First-principles data

* B4 zinc(II) oxide(10-10) slab: r²SCAN ionization energy 5.9 eV; vs lab value: ionisation energy 7.82 eV ((10-10) face)
* calcite-type cadmium carbonate(10-14) slab: r2SCAN+rVV10 ionization energy 6.5 eV
* Pt2MnSe6(20-1) slab (C2/m, No. 12): r²SCAN ionization energy 5.7 eV
* Ba2Mn2Bi2O (P63/mmc), (11-20) surface: r2SCAN+rVV10 ionization energy 3.8 eV
* Ge2As2Te5(0001) slab (P-3m1, No. 164): r2SCAN+D4 ionization energy 4.8 eV
* ScCsTe2(10-14) slab (R-3m, No. 166): r²SCAN ionization energy 4.2 eV
* ScNaCl4(110) slab (Pbcn, No. 60): r²SCAN ionization energy 7.8 eV
* ordered HgSe0.25S0.75(11-20) slab (R3m, No. 160): r²SCAN ionization energy 5.7 eV
* aluminium niobate(11-1) slab (P2/c, No. 13): r²SCAN ionization energy 7.4 eV
* lanthanum diarsenide(10-2) slab (P21/c, No. 14): r²SCAN ionization energy 4.4 eV
* BeCdTe2(102) slab (I-42d, No. 122): r²SCAN ionization energy 5.5 eV
* Ca2GeS4(121) slab (Pnma, No. 62): r²SCAN ionization energy 5.6 eV